- rubidium cadmium fluoride (RbCdF₃) (space group Pm-3m), -1.5% biaxial strain in the (110) plane: DFT-PBE density 4.709 g/cm^3, mean nearest-neighbor separation 2.415 Å, distance from cadmium to the closest atom in its first coordination shell 2.218 Å, longest Cd–neighbour distance in the first coordination sphere 2.251 Å, ε_⊥ (normal to the (110) plane) 1.472 %; vs observed: unstrained RbCdF3 (perovskite (cubic), Pm-3m): density 4.971 g/cm³ (298 K, X-ray)
- Mg₂SnGeO₆ (space group R3): rigid-ion Morse (force field) elastic stiffness coefficient c44 57.73 GPa, Poisson's ratio ν_H in the Hill approximation 0.294, longitudinal sound velocity v_l (polycrystalline) 7.187 km/s, transverse elastic wave velocity in the polycrystal 3.884 km/s, Debye temperature from elastic constants 586.5 K
- InGaNAs (space group R3m), +1.2% biaxial strain in the (0001) plane: PET-MAD-S 1.6 (machine-learned potential) volume 19.3 Å^3/atom
- PtFeNi₂ (space group R3m): EAM (force field) Voigt–Reuss–Hill shear modulus 52.51 GPa, E_Hill 142.7 GPa, elastic stiffness coefficient c11 270.2 GPa, elastic stiffness coefficient c12 136.0 GPa, elastic stiffness coefficient c13 106.2 GPa, elastic stiffness coefficient c33 275.1 GPa
- TiTa₂W₂Cr (space group C2/m), +3.6% uniaxial strain along [100], other dimensions held: r2SCAN+rVV10 density of electronic states g(E) within roughly 0.2 eV on either side of the Fermi level 0.402 states/eV per atom
- Na₂CuF₄ (space group P2₁/c), -1.5% biaxial strain in the (100) plane: DFT-PBEsol volume 12.0 Å^3/atom; vs observed: unstrained Na2CuF4 (P21/c): volume 12.26 Å³/atom (diffraction)
- LaBi₅Al₂O₁₂ (space group Cm): DFT-PBEsol volume 14.7 Å^3/atom
- Pt3NiGe2Si2 (space group Pm): DFT-PBEsol density of electronic states g(E) within roughly 0.2 eV on either side of the Fermi level 0.270 states/eV per atom
- CoMgAl4O8 (space group F-43m): rigid-ion Morse (force field) bulk modulus K 209 GPa
- Pb2InNbO6 (space group Amm2): DFT (LDA) heat of formation -2.12 eV per atom
- zirconium ditelluride (ZrTe₂), two-dimensional structure, +1% uniaxial strain along a shortest lattice vector: DFT (LDA) density of electronic states g(E) within roughly 0.2 eV on either side of the Fermi level 0.304 states/eV per atom, E_strained − E_unstrained 0.738 meV/atom, uniaxial stress (tension positive) 0.429 N/m
- Sc₅In₂GaN₈ (space group Cm), +0.75% uniaxial strain along [100]: LAK m_h* (harmonic average over directions) 0.788 m0